SrCu2Al2O6 [I4/mcm] by MACE-MPA-0 (machine-learned potential) (remark: without LO-TO splitting) => highest Γ-point phonon frequency 926 cm⁻¹
AlN, -0.75% axial strain in the [11-20] direction by GW (G0W0@PBE) => calculated band gap E_g 5.56 eV [measured: unstrained AlN (2H, P63mc): band gap 6.2 eV (direct)]
AlCuAsBr [I212121], (001)-plane biaxial strain: +0.8% by LDA => calculated minimum direct band gap 1.032 eV
AlFe [Pm-3m], (001)-plane biaxial strain: -1.2% by PBE => mass density 5.860 g/cm3, average distance from each atom to its closest neighbor 2.480 Å, smallest first-neighbour distance of aluminum 2.480 Å, largest Al–ligand distance in the first coordination shell 2.480 Å, lattice strain Δd/d_0 of the (001) planes 1.305 % [measured: unstrained AlFe (Pm-3m): density 5.6 g/cm³]
ReNbS4, 2D form, isotropic in-plane strain of +2.4% by SevenNet-0 (machine-learned potential) => wavenumber of the lowest-lying optical phonon at the Brillouin zone centre (negative if imaginary) 71.44 cm⁻¹
GeSiC2 [P-6m2], at 4 gigapascals by PBE+D3(BJ) => volume 13.7 A^3/atom
ZrHfO4 [P-4m2] by PBE => ⟨ε_∞⟩ 5.256, polarization-averaged long-wavelength refractive index 2.293, birefringence (n_e − n_o) -0.138
Mn2CaAs2 [P-3m1], (0001)-plane biaxial strain: -2% by PBE (remark: doubtful) => density of states within about 0.2 eV of the Fermi energy 0.344 states/eV per atom
In2Sc3N5 [C2/m] by r2SCAN => calculated band gap E_g 1.60 eV
AlInPAs [P3m1] by PET-OMAD-S (machine-learned potential) => volume 24.1 A^3/atom
TiHfO4 [P-4m2], in the HfZrO4 lattice by HSE06 => calculated band gap E_g 3.48 eV [measured: TiHfO4 (orthorhombic, Pbcn): optical gap 3.42 eV (film, annealed, indirect allowed transition, XPS Hf:Ti 0.38:0.62, optical absorption)]
WSiC2 [P63mc], (11-20)-plane biaxial strain: -3% by PET-OMat-S (machine-learned potential) => volume 11.3 A^3/atom
α-NaOH, at 1.5 gigapascals by PBE => cell parameter a 3.404 Å, lattice parameter b 10.94 Å, c 3.386 Å, mass density 2.106 g/cm3, average distance from each atom to its closest neighbor 1.419 Å, smallest first-neighbour distance of oxygen 0.973 Å [measured: NaOH (Cmcm) at ambient pressure: density 2.03 g/cm³; NaOH (alpha, orthorhombic, Cmcm): a = 3.404 Å (300 K, Cmcm setting, synchrotron powder X-ray diffraction, on the paper's own axes)]
PbZrSr2O6 [Amm2] by MACE-MPA-0 (machine-learned potential) (remark: without LO-TO splitting) => highest Γ-point phonon frequency 687 cm⁻¹
AlFeLa2O6 [P4/mmm] by SCAN (remark: doubtful) => maximum spin magnetic moment on a single atom 3.892 μ_B
TiZr2HfO8 [P-42m] by PBEsol (remark: doubtful) => direction-averaged hole mass m_h (harmonic mean) 2.281 m₀
Ga3AlP4 [R3m], at 6 GPa by PBE => cell parameter a 3.808 Å, c 74.58 Å, mass density 3.830 g/cm3, average distance from each atom to its closest neighbor 2.330 Å, smallest first-neighbour distance of gallium 2.329 Å, largest Ga–ligand distance in the first coordination shell 2.336 Å
HfV2Si [Fm-3m] by PBE (remark: doubtful) => density of states within about 0.2 eV of the Fermi energy 0.972 states/eV per atom, ⟨v_F⟩ 1.864 10⁵ m/s
Ta2Co21B6 [Fm-3m] by PBE => total magnetic moment per atom 0.66 μ_B/atom
WTiO5 [Pmc21] by WC => CBM effective mass 0.94 m₀
NbZrSi2 [Pmmm], at 2.5 gigapascals by PET-OMAD-S (machine-learned potential) => volume 16.2 A^3/atom
SnZrBa2O6 [P4/mmm] by PBEsol => CBM effective mass 0.31 m₀
NbTaK2O6 [Pm], +3% axial strain in the [001] direction by PBEsol => cell parameter a 3.968 Å, lattice parameter b 3.960 Å, c 8.227 Å, mass density 5.755 g/cm3, average distance from each atom to its closest neighbor 2.092 Å, smallest first-neighbour distance of oxygen 1.872 Å
ZrHfBa2O6 [P4/mmm], at 1.5 gigapascals by LDA => CBM effective mass 0.47 m₀